Computed values

## Zn<sub>2</sub>MgO<sub>3</sub> (P3m1), biaxially strained by -0.75% in the (0001) plane
HSE06@PBE results
calculated smallest direct gap: 3.000 eV
lab value: Zn2MgO3 (alloy, P63mc): band gap 3.99 eV (film, optical transmission)

## Sn3Ge4Si3 (Cm), +1.6% biaxial strain in the (100) plane
GGA-PBE results
lattice constant a: 13.89 Å
lattice constant b: 4.272 Å
lattice constant c: 10.46 Å
density: 4.528 g/cm³
mean distance to the nearest neighbour: 2.539 Å
shortest distance from Sn to its first shell of neighbours: 2.601 Å

## Ta<sub>3</sub>RuO<sub>8</sub> (R-3)
SevenNet-0 (machine-learned potential) results
remark: without LO-TO splitting
highest zone-center phonon: 612 cm-1

## Al4Sb3P (P-43m), +3% uniaxial strain along [111], other dimensions held
PBE+D3 results
calculated band gap: 0.67 eV

## CdCl2-type CoCl<sub>2</sub>
vdW-DF-C09 results
lowest optical phonon at the zone centre (negative if imaginary): 167.6 cm⁻¹

## WTiTe<sub>8</sub> (P422)
GGA-PBEsol results
remark: without LO-TO splitting
highest zone-center phonon: 242 cm-1

## ZrHf<sub>2</sub>S<sub>4</sub>Se<sub>2</sub>, two-dimensional crystal, uniaxial strain ε<sub>xx</sub> = +1.6%, x ∥ shortest lattice vector
r²SCAN results
energy relative to the unstrained cell: 2.361 meV/atom
uniaxial stress, positive in tension: 1.230 N/m

## Ga5P3As2 (Cm)
GFN1-xTB (tight binding) results
elastic Debye temperature: 332.9 K